| crystal | space group | theory | V/N [Å3/atom] | measured |
|---|---|---|---|---|
| Hg2P2Se6 | #163 | r²SCAN+rVV10 | 25.2 | Hg2P2Se6 (C2/c): volume = 25.06 Å³/atom (diffraction) |
| InVMoO7 | #173 | r²SCAN | 19.0 | - |
| Li5Fe3O8 | #12 | r²SCAN+U | 8.7 | - |
| FeBr3 (iron(III) bromide) | #1 | PBE | 39.5 | - |
| LaSbTe | #129 | r²SCAN | 31.6 | - |
| CaLa2ZrO6 | #4 | r²SCAN | 15.0 | - |
| MgAgAs-type LuAuSn | - | r²SCAN+rVV10 | 23.7 | volume = 23.58 Å³/atom (diffraction) |
| BaCoF4 | #36 | r²SCAN | 14.7 | volume = 15.02 Å³/atom (diffraction) |
| CsSrRh4As4 | #123 | r²SCAN | 22.0 | - |
| Tm2Sc3S5 | #166 | PBE | 18.7 | - |
| Fe3Co3SiP2 | #189 | r²SCAN | 11.1 | - |
| CaBi3 | #63 | r²SCAN | 32.0 | - |
| ZnIr(CN)2 | #63 | r²SCAN | 15.9 | - |
| Na3Fe2O5 | #2 | r²SCAN+U | 10.7 | - |
| Rb3YCl6 | #167 | HSE06 | 36.2 | - |
| Gd3CrS6 | C2/m | PBE | 21.5 | - |
| K2PtI4 | #123 | r²SCAN | 42.6 | - |
| CaZn(CO3)2 | #148 | r²SCAN+rVV10 | 10.6 | - |
| NaAgFe2O4 | #4 | r²SCAN+U | 13.8 | - |
| AgAsS2 | #14 | PBE | 23.7 | AgAsS2 (R-3): volume = 21.44 Å³/atom (diffraction) |
| ScNi5 | P6/mmm | PBE | 12.9 | volume = 12.34 Å³/atom (diffraction) |
| Fe3RuSi4 | Cmmm | r²SCAN | 10.8 | - |
| A15 Ta3Sb | - | PBE | 18.6 | volume = 18.24 Å³/atom (diffraction) |
| Rb2NiMnCl6 | P4/mmm | r²SCAN+U | 24.4 | - |
| PbThO3 | #11 | r²SCAN | 17.7 | - |
| SrRu2GaGe | #43 | PBE | 21.0 | - |
| BaSrMn2O6 | Fm-3m | r²SCAN+U | 11.5 | - |
| YbGe2 (ytterbium digermanide) | #191 | r²SCAN | 21.5 | - |
| LuSbO4 | I41/a | r²SCAN+rVV10 | 12.0 | - |
| Rb3KSe2 | R-3m | r²SCAN | 48.5 | - |
| LaCuGa | #62 | r²SCAN | 20.9 | - |
| C20Sb3O2F5 | #2 | r²SCAN+rVV10 | 11.8 | - |